Al8As2P3Sb3 (Pm, #6) / PET-OMAD-S (machine-learned potential) / volume 24 Å^3/atom
Al2Ge2Y (P-3m1, #164) / PET-OMat-S (machine-learned potential) / volume 21 Å^3/atom [experimental value: volume 20.52 Å³/atom (diffraction)]